1. CsAsTe2 (R3m): PET-MAD-S 1.6+D3(BJ) (machine-learned potential) ΔHf -0.50 eV per atom
2. IrPdGe4 (P4/mmm): DFT-HSE06 calculated Eg 0.00 eV
3. BaCdAg2Zn (F222): SevenNet-l3i5 (machine-learned potential) volume 26.1 Å3/atom
4. CuPtNb (P-6m2, hexagonal): optB88-vdW ρλ figure of merit for basal-plane transport 8.624 10⁻¹⁶ Ω m², product of resistivity and electron mean free path along the c direction 6.387 10⁻¹⁶ Ω m²
5. ScNbO4 (Cmc21), +2.4% biaxial strain in the (001) plane, other dimensions held: HSEsol calculated minimum direct energy gap 4.351 eV, strain energy 14.29 meV/atom, ⟨σ∥⟩ (tension positive) 7.454 GPa; vs observed: ScNbO4 (P2/c): optical gap 4.8 eV (from a fit with excitons, not a Tauc plot, at room temperature, by diffuse reflectance, on a powder)
6. CsNaOsO4 (I-4): SCAN+rVV10 volume 22.6 Å3/atom
7. ZrHf2C2N (I4mm, tetragonal): DFT-HSE06 N(E) within ~0.2 eV of EF 0.163 states/eV per atom
8. AgCo3Mo2 (P-6m2, hexagonal): r2SCAN-L N(E) within ~0.2 eV of EF 0.963 states/eV per atom, spin polarisation of the electronic states near the Fermi level -22.47 %, largest on-site spin moment 1.345 Bohr magnetons
9. NiPtMn4 (Cmmm, orthorhombic): DFT-PBEsol (remark: doubtful: a reported test of magnetic order or of stability may not show what is said of it) total magnetic moment per atom 0.05 μB/atom
10. PbSe (P3m1, trigonal): rVV10 lowest optical phonon frequency at Γ (imaginary shown as negative) 107.2 cm-1
11. ordered Ga0.25Al0.75 (Cmmm, orthorhombic): DFT-PBEsol λ 0.572, mean free path le of conduction electrons at 300 K 14.09 nm
12. AgAu5 (P-6m2, hexagonal): DFT-HSE06 volume 17.6 Å3/atom